Calculated properties

Task: estimate the r2SCAN meta-GGA result for LiAlSi (F-43m) (at 7.5 GPa).
Answer: cell volume per atom 16 Å3/atom
Experiment gives LiAlSi (F-43m) at ambient pressure a volume of 17.38 Å³/atom (diffraction).